compound & space group & case & observed & method & volume [Å³ per atom] \\
\hline
cubic indium nitride & F$\bar{4}$3m, cubic & (001) biaxial strain, ε = -4.5% & unstrained InN (P63mc): volume = 15.39 Å³/atom (diffraction) & PBE+D3 & 15.2 \\
hexagonal Na$_2$OSe & P$\bar{6}$m2, hexagonal & pressure: 10 GPa & - & DFT (PBE) & 15.7 \\
VPtTe4 & P2/m & at 4 GPa & - & PET-OMat-S (machine-learned potential) & 24.5 \\
hexagonal cadmium tin sulfide (CdSnS$_2$) & P$\bar{6}$m2, hexagonal & - & - & rVV10 & 31.2 \\
rhombohedral hafnium tantalum molybdenum carbide (HfTa$_2$MoC$_4$) & R3m, rhombohedral & - & - & LAK & 11.4 \\
trigonal Ge$_2$SiSn & P3m1, trigonal & pressure: 6 GPa & - & DFT (PBE) & 23.6 \\
trigonal yttrium gallium nitride (YGaN$_2$) & P3m1, trigonal & - & - & DFT (PBE) & 15.1 \\
rhombohedral Ga$_2$SeTe & R3m, rhombohedral & (0001) biaxial strain, ε = -0.5% & - & MACE-MPA-0+D3(BJ) (machine-learned potential) & 26.8 \\
orthorhombic zirconium platinum silicide (ZrPtSi) & Pnma, orthorhombic & - & volume = 16.17 Å³/atom (295 K, diffraction) & PET-MAD-S 1.6 (machine-learned potential) & 16.4 \\
orthorhombic TiNb$_3$Ru$_4$ intermetallic & Cmmm, orthorhombic & - & - & DFT-LDA & 14.9 \\
monoclinic Al$_6$As$_5$P & Pm, monoclinic & - & - & GFN1-xTB (tight binding) & 21.6 \\
rhombohedral magnesium cadmium sulfide (MgCdS$_2$) & R$\bar{3}$m, rhombohedral & - & - & r²SCAN+D3(BJ) & 18.7 \\